At the MS0 level, a V_Ti[0] center in WTi2SnS8 in C2/m (supercell of 36 atoms) shows a density of states N(E) averaged over approximately E_F ± 0.4 eV of 0.275 states/eV per atom.
At the DFT-r2SCAN level, a Nb_Cu center in L12-ordered Au3Cu (site fraction 1/8) shows a substitution energy E_sub of 0.77 eV.
According to SOGGA, a Si_Ge center in Sr2Zn2GeSn in P-6m2 (site fraction 1/4) has a density of states N(E) averaged over approximately E_F ± 0.4 eV of 0.322 states/eV per atom.
According to DFT-r2SCAN, the (11-20) surface of GaAl3P3As in P3m1 (3.9 Å film) has an ionization potential of 6.08 eV.
At the DFT-HSE06 level, a Nb_Sn[0] center (next to 1 Hf, 4 Nb and 4 Zr) in HfZrNb2Sn2 in I4mm (supercell of 30 atoms) shows a density of states N(E) averaged over approximately E_F ± 0.4 eV of 0.488 states/eV per atom.
At the DFT-PBEsol level, a Ti_i[0] center in Mg6TiO8 in Fm-3m (supercell of 30 atoms) shows a total spin magnetic moment of the cell of 2 μ_B and a maximum site-projected spin moment of 0.701 μ_B.
According to MACE-MPA-0+D3(BJ) (machine-learned potential), a Cl_i[0] center in ZnN6 in P1 (supercell of 28 atoms, under zinc-rich conditions) has a formation energy E_f of -0.60 eV.
Experimentally, bulk CuGeO3 (orthorhombic chain germanate, Pmma) has a band gap of 3.5 eV (optical absorption). At the HSE03 level, a 2D sheet of orthorhombic CuGeO3 (number of layers: 2) (remark: not the ground state) shows a calculated band-gap energy of 3.00 eV.
At the DFT-r2SCAN level, Ca2Au6Sb in P-3m1 shows a volume of 21.8 Å^3/atom.
At the DFT-PBEsol level, a Co_Fe center in KFeAs in P4/nmm (site fraction 1/8) shows a substitution energy E_sub of -0.39 eV.
According to DFT-HSE06, TiPd4Ni3Ge4 in P-42m has a calculated band-gap energy of 0.00 eV.
According to SevenNet-l3i5 (machine-learned potential), MgPt2Ni in I4/mmm has a bulk modulus B of 173 GPa.
According to SCAN, a Zr_W center (site 1 of 3) in TaNbW4Mo2 in P-4m2 (25% Zr substitution) has a density of states N(E) averaged over approximately E_F ± 0.4 eV of 0.690 states/eV per atom.
According to DFT-r2SCAN, a neutral N vacancy (next to 4 Ga) in Ga4AlN2As3 in R3m (30-atom cell, from the pure elements) (remark: doubtful: a reported test of magnetic order or of stability may not show what is said of it) has a formation energy E_f of 1.04 eV.
At the r2SCAN+D3(BJ)-ATM level, a Ge_Al center in Li5AlS4 in P2_1/m (site fraction 1/4) shows a total spin magnetic moment of the cell of 1 μ_B and a maximum site-projected spin moment of 0.201 μ_B.
At the DFT-PBEsol level, Se substituting for Bi in RbMgBi in P4/nmm (1 in 8) shows a substitution energy E_sub of -0.70 eV.
At the DFT (LDA) level, RuPt in P-6m2 shows a calculated band-gap energy of 0.00 eV.
At the vdW-DF2 level, Sc5Ru4In in P4/mmm shows a calculated band-gap energy of 0.00 eV.
According to DFT-PBEsol, a V_Rh[0] center in Ru5Rh in R32 (supercell of 24 atoms) has a density of states N(E) averaged over approximately E_F ± 0.4 eV of 0.941 states/eV per atom.
According to DFT-HSE06, Ca2PF in Pmmn has a calculated band-gap energy of 1.94 eV.
According to DFT-r2SCAN, YTiCu5Pd in Pmm2 has a density of states N(E) averaged over approximately E_F ± 0.4 eV of 0.569 states/eV per atom and an alloy formation enthalpy from the Pmm2 parent compounds YTiPd6 and YTiCu6 of -15.36 meV atom⁻¹.
At the PET-MAD-S 1.6 (machine-learned potential) level, the Ag3GeS4(010) surface in Pmn2_1 (13.6 Å thick film) shows a surface formation energy of 0.18 J m⁻².
At the DFT-r2SCAN level, CuAg3Zn2Si2S8 in C2 shows a volume of 20.0 Å^3/atom.
According to rVV10, a sheet of CoPtSe4 in P2/m (3 layers) has an energy of cleavage of 0.81 J m⁻².